First-principles data

[PBE+D3(BJ)-ATM] GaPO4 (I-4): wavenumber of the lowest-lying optical phonon at the Brillouin zone centre (negative if imaginary) = 138.8 cm^-1
[PBE0@PBE] Zn4Ga2O7 (P63/mmc), +1.5% uniaxial strain along [11-20]: theoretical minimum direct band gap = 3.546 eV
[DFT-PBE] LuFe2C (P6222): cell volume per atom = 12 Å3/atom
[DFT-PBEsol] CrMoB8 (C2/m), +3% biaxial strain in the (010) plane: N(E) within ~0.2 eV of EF = 0.090 states/eV per atom, strain energy per atom = 32.90 meV per atom, mean in-plane stress σ∥ (positive = tensile) = 21.66 GPa
[PET-OMat-S (machine-learned potential)] wolframite-type ScTaO4, at 5 GPa: cell volume per atom = 12 Å3/atom
[PET-OMat-S (machine-learned potential)] galena (PbS), -1.5% biaxial strain in the (001) plane: wavenumber of the lowest-lying optical phonon at the Brillouin zone centre (negative if imaginary) = 36.73 cm^-1
[DFT-PBE] WC-type NbN (P-6m2): N(E) within ~0.2 eV of EF = 0.113 states/eV per atom, G_VRH = 213.0 GPa, modulus of elasticity (Hill average) = 521.0 GPa, second-order elastic constant C11 = 565.2 GPa, second-order elastic constant C12 = 204.9 GPa, second-order elastic constant C13 = 132.1 GPa [experimental value: NbN (hexagonal epsilon, P63/mmc): shear modulus = 201 GPa (ceramic, 300 K, ultrasonic measurements); NbN (phase not stated): Young's modulus = 493 GPa]
[DFT-r2SCAN] BiSbBr6, sheet: ionisation energy = 6.9 eV
[GFN1-xTB (tight binding)] Mo3ReS8 (P-6m2), -1.2% biaxial strain in the (0001) plane (remark: doubtful: it relaxed to a cell whose proportions differ from the given one's by over 8%): cell volume per atom = 17 Å3/atom
[DFT-PBEsol] ordered InP0.5Sb0.5 (P3m1): cell volume per atom = 30 Å3/atom
[PET-OMat-S (machine-learned potential)] Th5Sn3 (P63/mcm): second-order elastic constant C44 = 31.18 GPa, Voigt-Reuss-Hill Poisson ratio ν_VRH = 0.302, polycrystalline longitudinal sound velocity = 3.328 km/s, speed of sound (shear waves, polycrystal) = 1.772 km/s, Debye temperature ΘD from the average sound velocity = 187.1 K
[DFT-PBEsol] NbW3CN3 (Cm): theoretical E_gap = 0.0 eV
[DFT-PBE] B2 ScCd (Pm-3m), at 1 GPa: second-order elastic constant C44 = 59.72 GPa, Voigt-Reuss-Hill Poisson ratio ν_VRH = 0.293, polycrystalline longitudinal sound velocity = 4.450 km/s, speed of sound (shear waves, polycrystal) = 2.405 km/s, Debye temperature ΘD from the average sound velocity = 285.4 K
[DFT-PBE] Fe3Ni2 (P4/mmm), -1.2% biaxial strain in the (001) plane: lattice parameter along the a axis = 2.466 Å, c lattice constant = 18.50 Å, ρ = 8.408 g/cm3, average nearest-neighbour interatomic distance = 2.466 Å, min. Ni–1NN distance = 2.466 Å, longest Ni bond length in the first coordination shell = 2.524 Å
[DFT (LDA)] BaSn2PAs (P4mm) (remark: doubtful): N(E) within ~0.2 eV of EF = 0.428 states/eV per atom
[DFT-PBE] Ga2AlAs3 (Imm2): lattice parameter along the a axis = 4.066 Å, lattice constant b = 12.18 Å, c lattice constant = 5.736 Å, ρ = 4.572 g/cm3, average nearest-neighbour interatomic distance = 2.483 Å, min. Ga–1NN distance = 2.488 Å